{"formula": "TaFe4Zn", "sg": "F-43m", "xc": "HISS", "remark": "doubtful", "volume [Å³/atom]": 14}
{"formula": "In7P3As3Sb", "sg": "Imm2", "xc": "vdW-DF-cx", "remark": "doubtful: it includes the strain energy of another functional's geometry", "energy of formation [eV/atom]": -0.2}
{"formula": "TaAu5", "sg": "Cmmm", "xc": "MACE-MPA-0 (machine-learned potential)", "remark": "doubtful: it relaxed to a cell whose proportions differ from the given one's by over 8%", "energy of formation [eV/atom]": 0.1}
{"formula": "HBr phase III", "sg": "Cmc21", "case": "+2.4% biaxial strain in the (001) plane", "xc": "r2SCAN+D3(BJ)", "calculated band gap [eV]": 5.3}
{"formula": "Pb6S2SeTe3", "sg": "C2/m", "xc": "WC", "remark": "doubtful", "hole mass (harmonic mean over directions) [m_e]": 0.099}
{"formula": "C3H3BrN2O3", "sg": "P21/m", "case": "+1% biaxial strain in the (100) plane", "xc": "r2SCAN+D3(BJ)", "calculated band gap [eV]": 3.3}
{"formula": "MoGa", "sg": "R-3m", "xc": "vdW-DF-C09", "density of states within about 0.2 eV of the Fermi level [states/eV per atom]": 0.650, "mean Fermi velocity [10⁵ m/s]": 5.659}
{"formula": "Ni7Mg", "sg": "Fm-3m", "case": "+1% biaxial strain in the (001) plane, other dimensions held", "xc": "DFT (PBEsol)", "energy relative to the unstrained cell [meV/atom]": 2.593, "mean in-plane stress, positive in tension [GPa]": 3.883}
{"formula": "GaBSi4Sb2", "sg": "I-4", "xc": "PET-MAD-S 1.6 (machine-learned potential)", "bulk modulus [GPa]": 80}
{"formula": "Y2Si2O7", "sg": "P21/m", "case": "+2% biaxial strain in the (001) plane", "xc": "DFT (r2SCAN)", "lattice constant a [Å]": 5.143, "lattice constant b [Å]": 8.235, "lattice constant c [Å]": 7.240, "density [g/cm³]": 3.957, "mean distance to the nearest neighbour [Å]": 1.729, "shortest distance from O to its first shell of neighbours [Å]": 1.613, "lab value": "Y2Si2O7 (P21/m): a = 5.036, b = 8.065, c = 7.327 Å (single crystal, single-crystal X-ray diffraction, on the paper's own axes); unstrained Y2Si2O7 (phase not stated): density 4.06 g/cm³"}
{"formula": "CuZnHgBSe4", "sg": "I-4", "xc": "PBE0", "calculated smallest direct gap [eV]": 1.952}
{"formula": "NaLi2MoO4", "sg": "I-42m", "xc": "r2SCAN+rVV10", "calculated band gap [eV]": 0.6}
{"formula": "ScSbS", "sg": "P4/nmm", "xc": "LAK", "energy of formation [eV/atom]": -1.1}
{"formula": "In6P4AsSb", "sg": "P3m1", "case": "-3% biaxial strain in the (0001) plane", "xc": "GFN1-xTB (tight binding)", "energy relative to the unstrained cell [meV/atom]": 15.96, "mean in-plane stress, positive in tension [GPa]": -3.139}
{"formula": "W2MoSe6", "sg": "P-6m2", "case": "-1.5% equibiaxial strain in (0001)", "xc": "evGW0@r2SCAN", "calculated band gap [eV]": 1.6}
{"formula": "ordered TiS0.8Se1.2", "sg": "Cm", "case": "Cm ordering, 50% unlike pairs", "xc": "vdW-DF-C09", "density of states within about 0.4 eV of the Fermi level [states/eV per atom]": 0.322}
{"formula": "TaCoSi", "sg": "F-43m", "xc": "WC", "shear modulus (Hill average) [GPa]": 125.6, "Young's modulus (Hill average) [GPa]": 320.4, "energy relative to the Pnma structure [meV/atom]": 96.06, "Poisson's ratio (Hill average)": 0.275, "longitudinal speed of sound in a polycrystal [km/s]": 6.283}
{"formula": "beta1-K2ThF6", "xc": "DFT (PBEsol)", "bulk modulus [GPa]": 47}
{"formula": "Ge2SnS3", "sg": "Pmmn", "xc": "DFT (r2SCAN)", "mean electron mass [m_e]": 0.31}
{"formula": "TaCo6Ti5", "sg": "Cmmm", "case": "using the TaCo6Al5 cell parameters", "xc": "DFT (r2SCAN)", "mean distance to the nearest neighbour [Å]": 2.464, "mean distance from the Ti site to its first shell of neighbours [Å]": 2.576}
{"formula": "cubic GaN", "case": "under uniaxial strain of -1.6% in the [110] direction", "xc": "DFT (PBEsol)", "energy relative to the unstrained cell [meV/atom]": 2.914, "uniaxial stress, positive in tension [GPa]": -4.620}
{"formula": "Ga2B2P3Sb", "sg": "R3m", "case": "+4.5% equibiaxial strain in (0001)", "xc": "DFT (r2SCAN)", "hole mass (harmonic mean over directions) [m_e]": 0.191, "energy relative to the unstrained cell [meV/atom]": 47.32, "mean in-plane stress, positive in tension [GPa]": 8.878}
{"formula": "Ba2Pd2SeS3", "sg": "C2", "xc": "DFT (PBEsol)", "volume [Å³/atom]": 25}
{"formula": "MnP-type IrSi", "sg": "Pnma", "case": "+1.5% biaxial strain in the (001) plane, other dimensions held", "xc": "DFT (r2SCAN)", "density of states within about 0.2 eV of the Fermi level [states/eV per atom]": 0.449, "energy relative to the unstrained cell [meV/atom]": 10.01, "mean in-plane stress, positive in tension [GPa]": 7.275}
{"formula": "Bi2Sb2Te3S3", "sg": "Pm", "xc": "PET-MAD-S 1.6+D3(BJ) (machine-learned potential)", "lowest optical phonon at the zone centre (negative if imaginary) [cm⁻¹]": -52.89}
{"formula": "MoP", "sg": "I41md", "xc": "DFT (PBEsol)", "density of states within about 0.2 eV of the Fermi level [states/eV per atom]": 0.595, "mean Fermi velocity [10⁵ m/s]": 4.075}
{"formula": "Zr2GeC MAX phase", "xc": "MACE-MPA-0 (machine-learned potential)", "shear modulus (Hill average) [GPa]": 85.66, "Young's modulus (Hill average) [GPa]": 216.4, "elastic constant C11 [GPa]": 262.9, "elastic constant C12 [GPa]": 99.14, "elastic constant C13 [GPa]": 100.7, "elastic constant C33 [GPa]": 244.8}
{"formula": "Nb8Cd", "sg": "I4/mmm", "xc": "DFT (PBEsol)", "lowest optical phonon at the zone centre (negative if imaginary) [cm⁻¹]": 94.89}
{"formula": "Ti6C3N", "sg": "C2", "xc": "hybrid DFT (HSE06)", "calculated band gap [eV]": 0.0}
{"formula": "C2H6Cd", "sg": "P21/c", "case": "0.5 GPa", "xc": "M08-SO", "calculated smallest direct gap [eV]": 6.825}
{"formula": "HfTiVTa2C5", "sg": "Pm", "xc": "DFT (r2SCAN)", "lattice constant a [Å]": 5.426, "lattice constant b [Å]": 3.131, "lattice constant c [Å]": 12.83, "density [g/cm³]": 10.77, "mean distance to the nearest neighbour [Å]": 2.170, "β of the conventional cell [°]": 98.14}
{"formula": "Co3Ni", "sg": "P-6m2", "case": "4 GPa", "xc": "mTASK", "net moment [μB/atom]": 1.6}